Simulation summary

* 2H-CuAlO2 (P63/mmc), -3.6% biaxial strain in the (11-20) plane: DFT (PBEsol) volume 9.4 Å³/atom; vs experiment: unstrained CuAlO2 (P63/mmc): volume 9.99 Å³/atom (diffraction)
* KAsS2 (P-3m1): DFT (PBEsol) volume 22.6 Å³/atom
* NaKHOCl (Pm): MACE-MPA-0 (machine-learned potential) volume 19.1 Å³/atom
* VWTaC3 (R3): r2SCAN+SOC volume 10.4 Å³/atom
* Rh3P3I5F (P31m): r2SCAN+D3(BJ) volume 24.3 Å³/atom
* FeZnP2O7 (P1): DFT (r2SCAN) volume 11.1 Å³/atom
* Ga2Zr6P (P-62m): rMS-RPBEl volume 20.0 Å³/atom
* ordered Mg0.25Cd0.25Zn0.5O (P-42m): DFT (r2SCAN) volume 12.8 Å³/atom
* ordered Cd0.5Hg0.5Te (R3m): HISS volume 34.7 Å³/atom
* ordered Cs0.5K0.5MgSb0.25As0.75 (I4mm), +1.5% biaxial strain in the (001) plane: hybrid DFT (HSE06) volume 31.5 Å³/atom
* rock-salt GaP (Fm-3m): HISS volume 16.5 Å³/atom; vs experiment: GaP (F-43m): volume 20.24 Å³/atom (diffraction)
* Li3SO4F (P-43m): BLYP volume 10.8 Å³/atom
* Ir6RuZr (P4/mmm): DFT (r2SCAN) volume 14.8 Å³/atom
* ordered Cd0.4Zn0.6S0.4Se0.6 (Imm2), +1% biaxial strain in the (001) plane: r2SCAN+D4 volume 23.5 Å³/atom
* InGeGaSe3 (Fmm2): DFT (PBEsol) volume 22.3 Å³/atom
* Sn3TiS5Se3 (R3m): hybrid DFT (HSE06) volume 24.1 Å³/atom
* In6AgBa (P4/mmm): DFT (r2SCAN) volume 27.8 Å³/atom
* SnBi2PbO6 (R3): MACE-MPA-0 (machine-learned potential) volume 16.4 Å³/atom
* AgYMg2 (F-43m): SevenNet-l3i5 (machine-learned potential) volume 22.7 Å³/atom
* NiSbAs (Pmn21): MS1 volume 18.2 Å³/atom
* Ga2PtBa (R-3m): PET-OMat-S (machine-learned potential) volume 24.8 Å³/atom
* ZnTe (F-43m), -1.2% uniaxial strain along [001]: PBEsol+D3(BJ) volume 26.9 Å³/atom; vs experiment: unstrained ZnTe (F-43m): volume 28.22 Å³/atom (diffraction)
* ordered Sc0.5In0.25Al0.25N (P3m1): DFT (PBEsol) volume 13.5 Å³/atom
* SrAg2GaZn (Imm2): r2SCAN+D3(BJ) volume 21.4 Å³/atom